Compound & Space group & Theory & Remark & Volume [Å³ per atom] & observed \\
\hline
AgIn$_{3}$ & #187 & DFT (PBEsol) & - & 22.9 & - \\
Al$_{3}$SbAs$_{2}$ & #63 & DFT (r2SCAN) & - & 19.9 & - \\
Ag$_{7}$Au & #2 & DFT (PBEsol) & - & 16.7 & - \\
CuAgSn2Zn2Mn2Se8 & C2 & hybrid DFT (HSE06) & - & 26.3 & - \\
CoN & F-43m & DFT (PBEsol) & - & 9.2 & - \\
TiMnPdCd & #47 & DFT (PBEsol) & doubtful & 15.1 & - \\
HfPd$_{2}$Cu & #59 & DFT (PBEsol) & - & 15.0 & - \\
SrAuIn & Pnma & DFT (r2SCAN) & - & 26.3 & - \\
La$_{4}$Hf$_{3}$ & #139 & DFT (r2SCAN) & - & 29.9 & - \\
Cu2InAlTe4 & I-4 & DFT (r2SCAN) & - & 28.8 & - \\
Al$_{2}$S$_{2}$Te & #109 & MS0 & - & 26.1 & - \\
Zr$_{3}$Ru$_{3}$Ge$_{2}$Si & #189 & MACE-MPA-0 (machine-learned potential) & - & 16.4 & - \\
Fe$_{3}$Si$_{4}$ & #12 & SevenNet-l3i5 (machine-learned potential) & - & 12.5 & - \\
CaMgP$_{2}$Se$_{6}$ & #146 & MACE-MPA-0+D3(BJ) (machine-learned potential) & - & 24.6 & - \\
Ca$_{2}$YAu$_{2}$AgIn$_{3}$ & #38 & DFT (r2SCAN) & - & 23.4 & - \\
K$_{4}$Ba$_{4}$Hg$_{4}$BiSb$_{3}$ & #215 & hybrid DFT (HSE06) & - & 36.6 & - \\
hafnon (HfSiO$_{4}$) & - & MACE-MPA-0 (machine-learned potential) & - & 11.0 & volume = 10.73 Å³/atom (diffraction) \\
Hf$_{2}$PSe & #160 & PET-MAD-S 1.6 (machine-learned potential) & - & 18.8 & - \\
W$_{2}$Si & #162 & AM05 & - & 17.3 & - \\
BaSiF$_{6}$ & #225 & DFT (PBEsol) & - & 19.4 & BaSiF6 (R-3m): volume = 13.08 Å³/atom (diffraction) \\
Mg$_{4}$SnTeSe$_{4}$ & #8 & PET-OMat-S (machine-learned potential) & - & 30.2 & - \\
EuPdP & #194 & DFT (r2SCAN) & - & 20.6 & - \\
TaNb$_{5}$Co$_{4}$Cu$_{2}$ & #139 & DFT (PBEsol) & - & 13.9 & - \\
CaZrIr2 & P4/mmm & PET-OMAD-S (machine-learned potential) & - & 18.3 & - \\